Computed values

[DFT-r2SCAN] body-centered cubic molybdenum: volume = 15.6 Å³/atom [experiment: volume = 15.58 Å³/atom (diffraction)]